HSE06 run on tetragonal ReAlGe (space group P4/nmm, tetragonal), at the lattice parameters of ReAlSi finished: calculated E_gap = 0.79 eV
r2SCAN run on tetragonal La4Au3Li (space group P4/mmm, tetragonal) finished: enthalpy of formation = -0.62 eV atom⁻¹
PBEsol run on orthorhombic InAl3PAs3 (space group Pmm2, orthorhombic), at a pressure of 2 GPa finished: calculated lowest direct band-gap energy E_dir = 1.202 eV
LDA run on KCdI2Br (space group P4/mmm) finished: bulk modulus = 28 GPa
SevenNet-l3i5 (machine-learned potential) run on tetragonal ZrTiCoPd (space group P4mm, tetragonal) finished: cell volume per atom = 16.2 Å³ per atom
HSE06 run on cubic Cr4PtGaS8 (space group F-43m, cubic) finished: maximum site-projected spin moment = 2.994 Bohr magnetons
HSE06 run on beta-platinum(IV) oxide (space group Pnnm, orthorhombic), uniaxial [001] strain of -4.5% finished: largest O–ligand distance in the first coordination shell = 1.993 Å, mean transverse strain ε_trans = 1.486 %
HSE06 run on monoclinic Sr2ThCu2S5 (space group C2/m, monoclinic) finished: cell volume per atom = 22.6 Å³ per atom
SCAN run on hexagonal ZrCuSn (space group P63mc, hexagonal), under biaxial strain of +1.5% in the (0001) plane (remark: doubtful) finished: D(E) averaged from about 0.2 eV below to about 0.2 eV above EF = 0.302 states/eV per atom
r2SCAN run on tetragonal ZrHfZn (space group I4mm, tetragonal) finished: frequency of the lowest Γ-point optical mode (negative values denote imaginary frequencies) = 137.4 cm-1
r2SCAN run on hexagonal tantalum mononitride (TaN) (space group P-62m, hexagonal), at a pressure of 2 GPa finished: D(E) averaged from about 0.2 eV below to about 0.2 eV above EF = 0.084 states/eV per atom
PET-OMAD-S (machine-learned potential) run on tetragonal Sb4GaNAs4 (space group I-4, tetragonal), at the lattice parameters of In4GaNAs4 finished: frequency of the lowest Γ-point optical mode (negative values denote imaginary frequencies) = -30.34 cm-1
HSE06 run on cubic ScAuSi (space group F-43m, cubic) finished: calculated E_gap = 0.63 eV
HSE06 run on CsAg2YCl6 (space group R-3) (remark: without LO-TO splitting) finished: highest-frequency Γ mode without LO–TO splitting = 252 cm-1
r2SCAN run on zinc-blende magnesium telluride finished: cell volume per atom = 33.7 Å³ per atom; vs experiment: MgTe (P63mc): volume = 32.42 Å³/atom (diffraction)
HSE06 run on orthorhombic K3Na6As2P (space group Immm, orthorhombic), under biaxial strain of +1.5% in the (010) plane (remark: without LO-TO splitting) finished: highest-frequency Γ mode without LO–TO splitting = 205 cm-1
CHGNet 0.3.0+D3(BJ) (machine-learned potential) run on monoclinic ordered In1.5Al0.5S3 (space group Cm, monoclinic), [100]–[010] shear strain: +3.6% (remark: doubtful: the cells may differ in a second way, such as a distortion that only some of them made, so their differences needn't come from the stated change) finished: strain energy Es = 0.303 meV/atom, stress in shear = 0.250 GPa
SevenNet-l3i5 (machine-learned potential) run on cubic PdIn (space group Pm-3m, cubic), uniaxial strain ∥ [110]: +1.6%, transverse dimensions constant (remark: without LO-TO splitting) finished: highest-frequency Γ mode without LO–TO splitting = 125 cm-1
HSE06 run on cubic ordered Ga0.25Al0.75N (space group P-43m, cubic), under biaxial strain of +0.75% in the (001) plane finished: calculated lowest direct band-gap energy E_dir = 4.555 eV; vs experiment: Ga0.25Al0.75N (alloy, P63mc): band gap = 5.2 eV (film, doped, 295 K, photoluminescence)
LDA run on tetragonal Ba2Ca3Bi2O2 (space group P-4m2, tetragonal) finished: cell volume per atom = 26.9 Å³ per atom
MACE-MPA-0 (machine-learned potential) run on triclinic Zn4Al3GaAs4O4 (space group P1, triclinic) finished: cell volume per atom = 16.9 Å³ per atom
PBEsol run on trigonal CsRbWF6 (space group P3m1, trigonal) (remark: without LO-TO splitting) finished: highest-frequency Γ mode without LO–TO splitting = 594 cm-1
HSE06+D3(BJ) run on tetragonal Hf2NbTe2 (space group I4/mmm, tetragonal) finished: enthalpy of formation = -0.75 eV atom⁻¹
optB88-vdW run on orthorhombic ordered Zr0.5Ti0.5N (space group Pmmn, orthorhombic) finished: D(E) averaged from about 0.2 eV below to about 0.2 eV above EF = 0.388 states/eV per atom
r²SCAN+D3(BJ) run on trigonal Ge3Ga3Sb3SeS2 (space group P31m, trigonal), uniaxial [11-20] strain of +2% finished: cell volume per atom = 26.5 Å³ per atom
HSE06 run on tetragonal WZnAl2 (space group I-4m2, tetragonal), at a pressure of 5 GPa (remark: without LO-TO splitting) finished: highest-frequency Γ mode without LO–TO splitting = 377 cm-1
r2SCAN run on orthorhombic Li2ZnBr2Cl2 (space group Cmm2, orthorhombic) finished: me* = 0.41 m_0
r²SCAN+SOC run on rhombohedral LaLiAuAg (space group R3m, rhombohedral) finished: cell volume per atom = 22.4 Å³ per atom
PET-MAD-S 1.6 (machine-learned potential) run on InBN2 (space group P-4m2) finished: bulk modulus = 221 GPa
r2SCAN run on trigonal Ca2ZnTe3 (space group P-3m1, trigonal) finished: me* = 0.37 m_0
r2SCAN run on tetragonal Ta2TiC3 (space group P4/nmm, tetragonal) finished: enthalpy of formation = -0.88 eV atom⁻¹
PBEsol run on rhombohedral GaIn4As3Sb2 (space group R3m, rhombohedral) finished: frequency of the lowest Γ-point optical mode (negative values denote imaginary frequencies) = 26.48 cm-1